First-principles data

* CaLa2Se4 in Fd-3m: r2SCAN+rVV10 mean atomic volume 34.0 Å3/atom
* AsAu3Se4 in Pmn2_1: r2SCAN+rVV10 mean atomic volume 26.2 Å3/atom
* Sc7Pd2Te2 in Imm2: r²SCAN mean atomic volume 22.5 Å3/atom
* Mn6Sn6Tm in P6/mmm: r²SCAN mean atomic volume 19.1 Å3/atom
* tetragonal pentatantalum trisilicide: r²SCAN mean atomic volume 15.8 Å3/atom; vs measured: volume = 15.44 Å³/atom (diffraction)
* Cu4LiTh in F-43m: r²SCAN mean atomic volume 15.6 Å3/atom
* C2Cl10Sc7 in C2/m: r²SCAN mean atomic volume 20.4 Å3/atom
* ZrBi in Cmcm: rev-vdW-DF2 mean atomic volume 25.1 Å3/atom; vs measured: volume = 24.80 Å³/atom (293 K, diffraction)